First-principles data

When holes in orthorhombic LiRb2PO4 (Cmc21, orthorhombic) is calculated with HSE06 with spin–orbit coupling (remark: The holes are so heavy that they may hop rather than move in bands, which the calculation assumes), the S (300 K, doping 1e+18 cm⁻³) is 751 uV/K, the S (300 K, doping 1e+19 cm⁻³) is 553 uV/K, the S (300 K, doping 1e+20 cm⁻³) is 355 uV/K and the S (300 K, doping 1e+21 cm⁻³) is 161 uV/K. When O3-RhNaO2 (R-3m, rhombohedral) (at 300 kelvin) is calculated with DFT (r2SCAN), the median group velocity of heat-carrying phonons along the direction of highest thermal conductivity is 3.2 km s⁻¹ and the median relaxation time τ of the heat carriers in the direction of maximum thermal conductivity is 18 ps. When rhombohedral calcium bismuth oxide (CaBiO3) (R3, rhombohedral) is calculated with HSE06 with spin–orbit coupling, the undoped Seebeck coefficient at 900 K is -387 uV/K. When CuAu-I AlInAs2 (at 300 kelvin) is calculated with r²SCAN+rVV10, the lattice contribution to the thermal conductivity parallel to a is 27 W/(m·K), the κ_ph ∥ b is 27 W/(m·K) and the κ_lat (c axis) is 20 W/(m·K). We ran r²SCAN+rVV10 on trigonal magnesium gallium telluride (Mg2Ga2Te5) (P-3m1, trigonal) and found that its root-mean-square displacement of Mg along one axis at 0 K is 0.066 Å, its root-mean-square displacement of Ga along one axis at 0 K is 0.047 Å and its root-mean-square displacement of Te along one axis at 0 K is 0.043 Å. When monoclinic strontium zinc antimonide (SrZnSb) (C2/m, monoclinic) is calculated with r²SCAN+rVV10, the mean Sr on-site force constant is 68 N/m, the mean Zn on-site force constant is 64 N/m and the mean Sb on-site force constant is 90 N/m. We ran DFT (r2SCAN) on orthorhombic CaCTeO5 (Pbca, orthorhombic) and found that its V/N is 12.8 Å^3/atom. As measured, it has a volume of 12.92 Å³/atom (diffraction). We ran HSE06 with spin–orbit coupling on holes in monoclinic Sr2SiS4 (P21/m, monoclinic) and found that its maximum power factor per unit relaxation time (PF/τ) at 300 K is 9.9 ×10¹⁰ W/(m K² s), its maximum power factor per unit relaxation time (PF/τ) at 600 K is 20 ×10¹⁰ W/(m K² s) and its maximum power factor per unit relaxation time (PF/τ) at 900 K is 30 ×10¹⁰ W/(m K² s).